Ba2YTaO6 (space group C2/m, #12) by HSE06+BSE -> binding energy E_bind of the lowest momentum-direct exciton 0.782 eV, n(589 nm) with excitonic effects 2.132
CsO3Cl (space group P2_1/m, #11) by HSE06+BSE -> binding energy E_bind of the lowest momentum-direct exciton 3.557 eV, lowest dipole-allowed exciton energy 4.485 eV, n(589 nm) with excitonic effects 1.607 [measured: CsO3Cl (R3m): refractive index = 1.508 (powder, at 589 nm, along c, grain immersion in white light)]
coesite (SiO2), (010)-plane biaxial strain: -0.5% by HSE06+BSE -> binding energy E_bind of the lowest momentum-direct exciton 1.018 eV, n(589 nm) with excitonic effects 1.648 [measured: unstrained SiO2 (coesite, C2/c): refractive index = 1.6 (at 589 nm); unstrained SiO2 (α-quartz, P3121): exciton binding energy = 0.6 eV (single crystal, approximate, absorption edge minus first exciton peak)]
H6O2ICl (space group R3m, #160), (0001)-plane biaxial strain: -1% by HSE06+BSE -> binding energy E_bind of the lowest momentum-direct exciton 0.751 eV, lowest dipole-allowed exciton energy 4.877 eV, n(589 nm) with excitonic effects 1.799